First-principles data

Crystal	Space group	Case	Functional	Remark	Result	expt.
Cd$_{2}$Be$_{2}$S$_{3}$Se	Amm2, #38	at 7.5 gigapascals	HSE06	-	computed band gap 2.72 eV	-
Ag$_{2}$InScO$_{4}$	P$\bar{3}$m1, #164	-	mTASK	doubtful	hole eff. mass (directional harmonic avg.) 0.792 m_0	-
copper(I) dicyanamide (CuC$_{2}$N$_{3}$)	Cmcm, #63	-2% (001) biaxial strain	vdW-DF3-opt1	doubtful: it relaxed to a cell whose proportions differ from the given one's by over 8%	V/N 12.2 Å^3/atom	-
Sc$_{2}$RuCd$_{2}$	I4/mmm, #139	-	HSE06	-	enthalpy of formation -0.53 eV/atom	-
NbWSe2Te2	P-6m2	-	optB88-vdW	-	DOS near E$_{F}$ (about ±0.2 eV) 0.660 states/eV per atom	-
Zr$_{2}$NbAu	P4/mmm, #123	-	LDA	-	computed band gap 0.00 eV	-
Cu$_{2}$ZnSnS$_{2}$Se$_{2}$	C2, #5	-	SCAN+rVV10	-	enthalpy of formation -0.49 eV/atom	-
Cu2TeI6	R-3	-	r²SCAN+rVV10	doubtful	hole eff. mass (directional harmonic avg.) 0.621 m_0	-
ZrCdGa2	P4/mmm	-	SevenNet-l3i5 (machine-learned potential)	without LO-TO splitting	highest optical phonon frequency at Γ 171 cm⁻¹	-
Zn$_{2}$SnSiO$_{6}$	R3, #146	-	PBEsol	-	V/N 9.8 Å^3/atom	-
SrNb2Pt2	I4/mmm	-	HISS	-	V/N 21.4 Å^3/atom	-
sodium chloride (NaCl)	-	+2.4% equibiaxial strain in (110), other strain components zero	PET-OMAD-S (machine-learned potential)	-	E(ε) − E(0) 4.575 meV/atom; average in-plane normal stress (+ tensile, − compressive) 1.303 GPa	-
MoNiAl$_{2}$	Fm$\bar{3}$m, #225	+2% (001) biaxial strain	MACE-MPA-0 (machine-learned potential)	-	V/N 13.5 Å^3/atom	-
Nb$_{2}$AlC	R3m, #160	-	r²SCAN+SOC	-	computed band gap 0.00 eV	Nb2AlC (P63/mmc): band gap = 0 eV (a metal, no gap)
AgZnAsS$_{4}$	I$\bar{4}$, #82	-	HSE06	-	computed band gap 2.57 eV	-
La$_{2}$Si$_{2}$Te	R$\bar{3}$m, #166	-	PBEsol	-	V/N 25.5 Å^3/atom	-